Calculations on ordered W₀.₇₅Mo₀.₂₅Te₀.₅Se₁.₅ in R3m (temperature: 300) with Boltzmann equation in r2SCAN+rVV10 yield a Tr(κL)/3 at 300 K from DFT (r2SCAN) and the Boltzmann transport equation of 18.74 W m⁻¹ K⁻¹, a lattice thermal conductivity along the least conductive direction at 300 K (BTE, r2SCAN) of 2.04 W m⁻¹ K⁻¹, a ratio of maximum to minimum directional lattice thermal conductivity at 300 K from the Boltzmann transport equation with the r2SCAN functional of 13.28, a r2SCAN BTE mode-averaged phonon linewidth normalized by frequency at 300 K of 0.30 % and a ratio of coherence conductivity κc to total lattice thermal conductivity κL at 300 K (BTE with the r2SCAN functional) of 0.00 %.
With r2SCAN, we obtain for Cr₂ZrVO₆ in R3 a K0 of 207 GPa.
With PBEsol, we obtain for the (10-12) surface of BaHg5 in P6/mmm a work function Φ of 3.35 eV.
With r2SCAN, we obtain for Tb₂MgGe₂H in P4/mbm a resistivity ρ at 300 K of 50.0 uOhm cm.
With HSE06, we obtain for CuBe₃₀BSe₃₂ in P4̄2m a computed bandgap of 3.00 eV.
Calculations on SrGd₂ThAs₄ in P2/c with r2SCAN+rVV10 yield a shear modulus of 49 GPa and a Young modulus of 121 GPa.
With r2SCAN+U+rVV10, we obtain for Fe₄Sb₂O(CO₂)₂F₂₀ in P1 a maximum on-site magnetic moment of 3.97 Bohr magnetons, a magnetisation μ0M of 0.00 T and an E(lowest non-FM order) − E(FM) of -159 meV per magnetic atom.
Calculations on Ca₂FeOsO₆ in R32 with r2SCAN+U yield a computed bandgap of 1.28 eV. Measurements on Ca2FeOsO6 (P21/c) find a band gap of 1.2 eV.